Calculated properties

1. Na$_2$LiOCl (space group No. 123): r²SCAN lattice parameter a 4.578 Å, length of lattice vector c 3.688 Å, theoretical density 2.243 g/cm3, avg. NN distance r$_{NN}$ 2.241 Å
2. YScIn2N4 (space group Cmmm): HSE06 lattice parameter a 6.599 Å, b 9.351 Å, length of lattice vector c 3.299 Å, theoretical density 6.844 g/cm3, avg. NN distance r$_{NN}$ 2.307 Å
3. ZrTi4Mn (space group P-1): r²SCAN lattice parameter a 4.479 Å, b 5.312 Å, length of lattice vector c 5.503 Å, theoretical density 5.556 g/cm3, avg. NN distance r$_{NN}$ 2.561 Å, mean Zr–neighbor distance (14 nearest neighbors) 3.016 Å
4. CuMg$_3$Zn$_2$ (space group No. 38): r²SCAN lattice parameter a 4.321 Å, b 8.356 Å, length of lattice vector c 5.843 Å, theoretical density 4.206 g/cm3, avg. NN distance r$_{NN}$ 2.624 Å, mean Cu–neighbor distance (12 nearest neighbors) 2.912 Å
5. PbZn$_3$Te$_4$ (space group No. 215): r²SCAN lattice parameter a 6.417 Å, theoretical density 5.742 g/cm3, avg. NN distance r$_{NN}$ 2.744 Å
6. dolomite-type BaB$_2$SnO$_6$: r²SCAN lattice parameter a 5.040 Å, length of lattice vector c 17.62 Å, theoretical density 4.803 g/cm3, avg. NN distance r$_{NN}$ 1.578 Å, shortest Sn–X distance (X in the first shell) 2.051 Å, maximum first-shell Sn–neighbour separation r$_{max}$ 2.051 Å
7. C$_2$INO (space group No. 2): HSE06+D3 lattice parameter a 4.400 Å, b 7.177 Å, length of lattice vector c 7.990 Å, theoretical density 2.615 g/cm3, avg. NN distance r$_{NN}$ 1.360 Å, shortest C–X distance (X in the first shell) 1.154 Å
8. TaNi (space group No. 129): r²SCAN lattice parameter a 3.139 Å, length of lattice vector c 5.785 Å, theoretical density 13.96 g/cm3, avg. NN distance r$_{NN}$ 2.571 Å
9. Hf$_2$ZrC$_2$N (space group No. 107): PBEsol lattice parameter a 3.248 Å, length of lattice vector c 13.80 Å, theoretical density 11.10 g/cm3, avg. NN distance r$_{NN}$ 2.278 Å
10. CdAl$_4$P$_4$Te (space group No. 160), ε_[11$\bar{2}$0] = +2%, uniaxial: r²SCAN lattice parameter a 3.963 Å, length of lattice vector c 50.09 Å, theoretical density 3.406 g/cm3, avg. NN distance r$_{NN}$ 2.422 Å, shortest P–X distance (X in the first shell) 2.385 Å, maximum first-shell P–neighbour separation r$_{max}$ 2.487 Å
11. In$_3$AlPAs$_3$ (space group No. 25): HSE06 lattice parameter a 4.195 Å, b 4.209 Å, length of lattice vector c 11.89 Å, theoretical density 4.961 g/cm3, avg. NN distance r$_{NN}$ 2.551 Å, shortest P–X distance (X in the first shell) 2.434 Å
12. Zr$_3$Sn (space group No. 59): r²SCAN lattice parameter a 5.141 Å, b 6.110 Å, length of lattice vector c 5.710 Å, theoretical density 7.265 g/cm3, avg. NN distance r$_{NN}$ 3.053 Å
13. Hg$_3$CdSe$_2$Te$_2$ (space group No. 160): r²SCAN lattice parameter a 4.508 Å, length of lattice vector c 44.10 Å, theoretical density 7.236 g/cm3, avg. NN distance r$_{NN}$ 2.719 Å
14. ZrRuPdGa (space group No. 119): r²SCAN lattice parameter a 4.240 Å, length of lattice vector c 7.042 Å, theoretical density 9.666 g/cm3, avg. NN distance r$_{NN}$ 2.756 Å
15. NbPtAl$_2$ (space group No. 123), ε_[001] = -0.75%, uniaxial: r²SCAN lattice parameter a 2.930 Å, length of lattice vector c 7.233 Å, theoretical density 9.142 g/cm3, avg. NN distance r$_{NN}$ 2.695 Å, shortest Nb–X distance (X in the first shell) 2.871 Å, maximum first-shell Nb–neighbour separation r$_{max}$ 2.930 Å
16. rutile VO$_2$: PBEsol lattice parameter a 4.536 Å, length of lattice vector c 2.802 Å, theoretical density 4.777 g/cm3, avg. NN distance r$_{NN}$ 1.905 Å [experiment: a = 4.551, c = 2.851 Å (rutile, 346 K), density 4.65 g/cm³ (C4 (rutile type))]
17. La$_3$Au$_2$Zn (space group No. 123): r²SCAN lattice parameter a 3.778 Å, length of lattice vector c 11.21 Å, theoretical density 9.095 g/cm3, avg. NN distance r$_{NN}$ 3.252 Å, mean La–neighbor distance (8 nearest neighbors) 3.260 Å
18. V3Cu (space group Cmmm), at 20 GPa: r²SCAN lattice parameter a 2.995 Å, b 3.776 Å, length of lattice vector c 8.250 Å, theoretical density 7.703 g/cm3, avg. NN distance r$_{NN}$ 2.410 Å, shortest V–X distance (X in the first shell) 2.410 Å
19. Ba$_3$As$_2$P$_4$N$_8$O$_6$ (space group No. 2), ε_[001] = -2.4%, uniaxial: r²SCAN lattice parameter a 6.431 Å, b 7.499 Å, length of lattice vector c 7.348 Å, theoretical density 4.755 g/cm3, avg. NN distance r$_{NN}$ 1.752 Å, shortest Ba–X distance (X in the first shell) 2.741 Å
20. Zr$_3$RhGa$_3$Ge$_2$ (space group No. 189): r²SCAN lattice parameter a 6.718 Å, length of lattice vector c 3.967 Å, theoretical density 7.828 g/cm3, avg. NN distance r$_{NN}$ 2.652 Å
21. Ga$_3$Bi$_3$Te$_4$Se$_2$ (space group No. 2): PBEsol lattice parameter a 7.414 Å, b 7.455 Å, length of lattice vector c 7.470 Å, theoretical density 7.412 g/cm3, avg. NN distance r$_{NN}$ 2.947 Å
22. Ba$_2$WO$_5$ (space group No. 62), ε_[001] = +2%, uniaxial: r²SCAN lattice parameter a 7.378 Å, b 5.706 Å, length of lattice vector c 11.77 Å, theoretical density 7.221 g/cm3, avg. NN distance r$_{NN}$ 2.098 Å, shortest O–X distance (X in the first shell) 1.836 Å [experiment: Ba2WO5 (Pnma): a = 7.383, b = 5.714, c = 11.47 Å (single crystal, single-crystal X-ray diffraction, on the paper's own axes)]
23. LiScPb$_2$O$_6$ (space group No. 146), ε_[11$\bar{2}$0] = -0.8%, uniaxial: r²SCAN lattice parameter a 5.463 Å, length of lattice vector c 14.61 Å, theoretical density 7.459 g/cm3, avg. NN distance r$_{NN}$ 2.079 Å, shortest Li–X distance (X in the first shell) 2.071 Å, maximum first-shell Li–neighbour separation r$_{max}$ 2.374 Å
24. Ga$_2$AlN$_2$P (space group No. 44), (001) biaxial strain, ε = +1.6%: PBEsol lattice parameter a 3.439 Å, b 10.30 Å, length of lattice vector c 4.697 Å, theoretical density 4.498 g/cm3, avg. NN distance r$_{NN}$ 1.999 Å, shortest P–X distance (X in the first shell) 2.292 Å